First-principles data

Q: What does rev-vdW-DF2 give for cotunnite-type Cl₂Sn?
A: The calculated VBM–CBM gap is 3.06 eV.
As measured, Cl2Sn (Pnma) has a band gap of 3.9 eV (300 K, diffuse reflectance).

Q: What does r²SCANh give for gamma-AlTi?
A: The atomic volume is 16.2 A^3/atom.

Task: estimate the DFT-PBEsol result for KAg2SbS3 (P-1).
Answer: atomic volume 24.0 A^3/atom
In experiments on KAg2SbS3 (P-1), the volume is 24.70 Å³/atom (293 K, diffraction).

Task: estimate the r²SCAN+D4 result for Bi4O3(BO3)2 (P21/c).
Answer: lattice parameter along the a axis 11.096 Å, unit-cell parameter b 6.597 Å, length of lattice vector c 11.045 Å and lattice angle β 91.02 °

Task: estimate the LC-ωPBE result for Ta3N5 (Cmcm) (on the r2SCAN structure).
Answer: calculated VBM–CBM gap 7.14 eV

Q: What does DFT-r2SCAN give for NiAs-type PtSn (P6₃/mmc)?
A: The atomisation energy per atom is 5.08 eV atom⁻¹.

Q: What does r²SCAN0 give for CsGdZnTe3 (Cmcm)?
A: The enthalpy of formation is -1.42 eV atom⁻¹.

Q: What does RPBE give for K3Cr2P3S12 (P21/c) (remark: it relaxed far from the starting structure; in its own antiferromagnetic order)?
A: The magnetic moment per atom is 0.00 Bohr magnetons per atom.

Q: What does DFT (LDA) give for β-MnS (F4̄3m)?
A: The enthalpy of formation is -0.37 eV atom⁻¹.
When MnS (F-43m) is measured, the formation enthalpy is -47.6 kcal/mol, or -1.03 eV/atom (β, sphalerite, 298 K).

Q: What does HSEsol give for InVO4 (Cmcm)?
A: The atomic volume is 13.2 A^3/atom.
As measured, it has a volume of 13.53 Å³/atom (diffraction).

Q: What does r²SCANh give for eulytite-type Bi₄Ge₃O₁₂ (at the r2SCAN geometry)?
A: The calculated VBM–CBM gap is 4.91 eV.
In experiments on it, the band gap is 4.1 eV (eulytite, 298 K, approximate value).

Q: What does r²SCAN-L give for beta-AgI (P6₃mc)?
A: The lattice parameter along the a axis is 4.675 Å and the length of lattice vector c is 7.633 Å.
When it is measured, a = 4.58, c = 7.49 Å (wurtzite, 93 K).